Calculated properties

HSE06 predicts that Bi3 Sb1 Te6 (R3m) has a calculated bandgap energy of 0.74 eV.
HSE06 gives orpiment (As2S3) a calculated bandgap energy of 2.78 eV. In the lab, As2S3 (P21/c) shows a band gap of 2.7 eV (monoclinic alpha (orpiment), optical absorption).
HSE06 predicts that B2 H2 K2 O18 P4 Y2 (P-1) has a calculated bandgap energy of 7.51 eV.
HSE06 predicts that As1 Cs2 P2 (Fmmm) has a calculated bandgap energy of 1.07 eV.
r2SCANh predicts that Se1 Te2 Zn3 (Cc) has a calculated bandgap energy of 2.26 eV.
r2SCAN+rVV10 predicts that SrCoSi (P4/nmm) has a calculated bandgap energy of 0.00 eV.
HSE06 gives magnesium cadmium telluride (MgCd4Te5) (I-4m2) a calculated bandgap energy of 1.79 eV.
r²SCAN predicts that As2 C3 Zr5 (R-3m) has a calculated bandgap energy of 0.00 eV.
r²SCAN predicts that intermetallic Pr4Cu3Bi8 (P-42m) (remark: 4f levels left out) has a calculated bandgap energy of 0.00 eV.
HSE06 gives LiYbO2 (I41/amd) a calculated bandgap energy of 4.80 eV.
DD-r2SCANH with spin-orbit coupling predicts that Cd3 O5 Si1 (P4/nmm) has a calculated bandgap energy of 3.57 eV.
B3LYP predicts that Al8 Cu7 Na1 S32 Zn16 (I-42m) has a calculated bandgap energy of 3.12 eV.
HSE06 gives chromium tantalum oxide (CrTaO4) (I4_1md) a calculated bandgap energy of 4.01 eV. Experiment gives CrTaO4 (alloy, P42/mnm) a band gap of 2.82 eV (UV-vis diffuse reflectance).
r2SCAN+rVV10 gives Sr3P2 (C2/m) a calculated bandgap energy of 1.95 eV.
r²SCAN predicts that intermetallic ZrZn11 (I4_1/amd) has a calculated bandgap energy of 0.00 eV.
HSE06 gives K2 O4 Si1 Zn1 (Pca2_1) a calculated bandgap energy of 5.47 eV.
r²SCAN predicts that S2 Se1 Zn3 (Cc) has a calculated bandgap energy of 2.37 eV.
r²SCAN predicts that Cs2Li2TiO4 (P-1) has a calculated bandgap energy of 4.71 eV.
r²SCAN gives intermetallic PtCu5Al2 (P-4m2) a calculated bandgap energy of 0.00 eV.
r2SCAN+rVV10 gives lanthanum gold chloride (La4AuCl3) (I4/mmm) a calculated bandgap energy of 0.00 eV.
DD-r2SCANH with spin-orbit coupling predicts that copper gold gallium oxide (CuAuGa2O4) (P-6m2) has a calculated bandgap energy of 1.65 eV.
HSE06 gives bismuth gallium oxide (BiGaO4) (Cmmm) a calculated bandgap energy of 0.85 eV.
r2SCAN+rVV10 gives scandium copper silicide (Sc3CuSi2) (Pnma) a calculated bandgap energy of 0.00 eV.
HSE06 predicts that Sr3Al2O6 (R-3c) has a calculated bandgap energy of 5.07 eV. Experiment gives Sr3Al2O6 (Pa-3) a band gap of 6.3 eV.